Simulation summary

Calculations on CdAgCuGeS₃Se (space group #1) with DFT (PBEsol) yield a S-wave velocity of the polycrystalline material of 2.064 km/s and an elastic Debye temperature θD of 248.7 K. With HSEsol, we obtain for iron digermanide (space group #140) ((110) plane strained biaxially by +2.4%, remaining dimensions unchanged) a mean density of states in a window of roughly ±0.2 eV centred on EF of 0.249 states/eV per atom, a spin polarization ratio near the Fermi energy of 32.17 %, a maximum atom-resolved spin moment of 2.666 μB, a strain energy per atom of 13.49 meV per atom and a direction-averaged in-plane stress σip (positive for tension) of 5.538 GPa. In experiments on unstrained FeGe2 (I4/mcm), the ordered moment is 1.2 μB (for Fe). Calculations on Sr2SnPbSi (space group Pm) (+1.2% biaxial strain in the (010) plane) with r2SCAN+SOC yield a V/N of 32 Å^3/atom. Calculations on baddeleyite-type titanium dioxide (applied [100]–[010] shear of +1.5%) with DFT (r2SCAN) yield a lowest optical-branch frequency at the BZ center (negative for an imaginary mode) of 131.8 cm^-1, an average electronic part of the relative permittivity of 6.890 and an orientationally averaged refractive index in the long-wavelength limit of 2.625. Experimentally, unstrained TiO2 (anatase, I41/amd) has a refractive index of 2.554 (at 589 nm). Experimentally, unstrained TiO2 (rutile, P42/mnm) has an electronic permittivity of 7 (single crystal, direction not clearly stated).